Calculated properties

Compound; Symmetry; Functional; Result; lab value
AsTe; Fm-3m; r2SCAN+rVV10; "shear modulus 24 GPa; Young's modulus E 65 GPa"; -
Bi2In4Se9; P-3c1; AMSET without the carriers' screening of phonons (r2SCAN's bands fitted to HSE06's, with spin-orbit coupling); "fraction of electron scattering due to polar phonons in the pure crystal at 300 K 99 %; AMSET peak σS² along the most favourable axis divided by σS² along the least favourable axis at equal n-type doping and 300 K 2.0; AMSET power factor at 300 K and optimal electron doping along the most favourable axis 3.6 μW/(cm K²); electrical conductivity σ calculated with AMSET for 10¹⁹ cm⁻³ electron doping at 300 K 217 S/cm; electron mobility at n = 10¹⁹ cm⁻³ and 300 K (AMSET) 135 cm²/Vs"; -
La3As2Te; P-3m1; Ziman's formula (on r2SCAN's electron-phonon coupling, with PBEsol's spin-orbit correction); r2SCAN phonon-limited temperature coefficient of resistivity α at 300 K with any correction for spin-orbit coupling 0.354 % per K; -
CaYO(BO3); Pnma; DD-r2SCANH with spin-orbit coupling; minimum direct energy gap less the fundamental gap with the dielectric-dependent hybrid DD-r²SCANH 0.00 eV; -
Er3Tl(011); Pnma; r2SCAN meta-GGA; γ_surf 1.05 J/m^2; -
CuScS2; R-3m; HSE06 hybrid DFT; volume 22.0 Å^3/atom; CuScS2 (P3m1): volume = 18.40 Å³/atom (diffraction)
thortveitite-type cadmium pyrovanadate; -; r2SCANh; volume 14.0 Å^3/atom; Cd2V2O7 (P-1): volume = 12.79 Å³/atom (296 K, diffraction)
Y3Rh2Au3; P-62m; r2SCAN meta-GGA; volume 20.7 Å^3/atom; -